DFT results

Within PBE+D3, marcasite-type ruthenium diantimonide (Pnnm, orthorhombic) is found to have a formation energy of -0.3 eV per atom. Measurements on it find a formation enthalpy of -50.39 kJ/mol, or -0.1741 eV/atom (powder, high-temperature direct synthesis calorimetry).

Within revPBE+D3, B2 cobalt aluminide is found to have a formation energy of -0.7 eV per atom. Measurements on it find a formation enthalpy of -26.4 kcal/mol (298 K).

Within rVV10, scheelite-type barium molybdate (I4₁/a, tetragonal) is found to have a formation energy of -2.8 eV per atom. When BaMoO4 (I41/a) is measured, the formation enthalpy is -368.5 kcal/mol (298 K).

Within PBEsol, γ′-Fe4N (Pm-3m) is found to have a formation energy of -0.1 eV per atom. When it is measured, the formation enthalpy is -11.1 kJ/mol (γ', 298 K).

NiAs-type PtPb was studied in revPBE+D3, where its formation energy equals -0.1 eV per atom. Experiment gives PtPb (P63/mmc) a formation enthalpy of -69.39 kJ/mol (high-temperature direct synthesis calorimetry).

Within HSEsol, barium chromate(V) (R3̄m, rhombohedral) is found to have a formation energy of -2.5 eV per atom.

the lead bismuth vanadium oxide Pb₃BiV₃O₁₂ (Cc, monoclinic) was studied in LAK, where its formation energy equals -2.2 eV per atom.

Cs₂SnP₂Se₆ (P2₁/c, monoclinic) was studied in PBEsol, where its formation energy equals -0.6 eV per atom.

Within rVV10, Pb3(B3O7)(NO3) (Pnma) is found to have a formation energy of -1.7 eV per atom.

PrNi (Cmcm) was studied in vdW-DF-cx, where its formation energy equals -0.3 eV per atom. In the lab, PrNi (Cmcm) shows a formation enthalpy of -56.19 kJ/mol (powder, high-temperature direct synthesis calorimetry).

Within HSE06, orthorhombic palladium diselenide (Pbca, orthorhombic) is found to have a formation energy of -0.4 eV per atom.

Within HSEsol, the barium lanthanum indium sulfide BaLa₂In₂S₇ (Pbam, orthorhombic) is found to have a formation energy of -1.8 eV per atom.

eskolaite (chromic oxide) was studied in LDA, where its formation energy equals -2.2 eV per atom. In experiments on Cr2O3 (R-3c), the formation enthalpy is -1139.7 kJ/mol, or -2.3624 eV/atom (298 K).

Within r2SCANh, Na₂SrGeS₄ (R3c, rhombohedral) is found to have a formation energy of -1.4 eV per atom.

Within PBE, Rb(H₂SeO₃)(HSeO₃) (P2₁2₁2₁, orthorhombic) is found to have a formation energy of -1.1 eV per atom.

the nickel molybdenum oxide Ni₂Mo₃O₈ (P6₃mc, hexagonal) was studied in vdW-DF2, where its formation energy equals -1.8 eV per atom.

Within PBE, c-boron arsenide is found to have a formation energy of 0.0 eV per atom.

NaCl-type lanthanum monotelluride was studied in r2SCAN, where its formation energy equals -1.8 eV per atom. Experimentally, it has a formation enthalpy of -279.2 kJ/mol, or -1.447 eV/atom (298 K, Knudsen effusion mass spectrometry).

B11 TiAg (P4/nmm) was studied in BEEF-vdW, with its ensemble's spread, where its formation energy equals 0.0 eV per atom. When it is measured, the formation enthalpy is -3.199 kJ/mol (powder, direct synthesis calorimetry).

Within vdW-DF2, Ca4LaO(BO3)3 (Cm) is found to have a formation energy of -3.3 eV per atom.

Ba₆SbB₃S₁₂ (P2₁/c, monoclinic) was studied in vdW-DF-cx, where its formation energy equals -1.5 eV per atom.

Within optB86b-vdW, the cesium cadmium telluride Cs₂Cd₃Te₄ (Ibam, orthorhombic) is found to have a formation energy of -0.7 eV per atom.

Within r2SCAN+D4, zinc-blende GaSb (F-43m) is found to have a formation energy of -0.2 eV per atom. Experiment gives it a formation enthalpy of -43.9 kJ/mol (zincblende, 300 K).

Within r2SCANh, the lutetium silicide Lu₅Si₃ (P6₃/mcm, hexagonal) is found to have a formation energy of -0.8 eV per atom.

Cu2NiSn (Fm-3m) was studied in PBEsol, where its formation energy equals 0.0 eV per atom. Experiment gives Cu2NiSn (alloy, Fm-3m) a formation enthalpy of -0.1461 eV/atom (298 K, tin solution drop calorimetry).

Within r2SCAN+U, EuMnO3 (Pnma) is found to have a formation energy of -2.7 eV per atom.

Within MS2, the Y-Pb compound Y₅Pb₃ (P6₃/mcm, hexagonal) is found to have a formation energy of -0.7 eV per atom. Experiment gives it a formation enthalpy of -535.2 kJ/mol (direct isoperibol calorimetry).

Within HSEsol, the barium manganese phosphide BaMn₂P₂ (I4/mmm, tetragonal) is found to have a formation energy of -1.0 eV per atom.

Within r2SCAN, the cesium mercury iodide Cs₂Hg₃I₈ (Cm, monoclinic) is found to have a formation energy of -0.8 eV per atom.

Gd4GaSbS9 (Aea2) was studied in HSE06, where its formation energy equals -1.7 eV per atom.

Within vdW-DF3-opt2, brownmillerite-type dicalcium ferrite is found to have a formation energy of -2.3 eV per atom. In experiments on Ca2Fe2O5 (Pnma), the formation enthalpy is -511.3 kcal/mol, or -2.4636 eV/atom (298 K).

the thallium mercury selenide Tl₂Hg₃Se₄ (C2/c, monoclinic) was studied in optB86b-vdW, where its formation energy equals -0.2 eV per atom.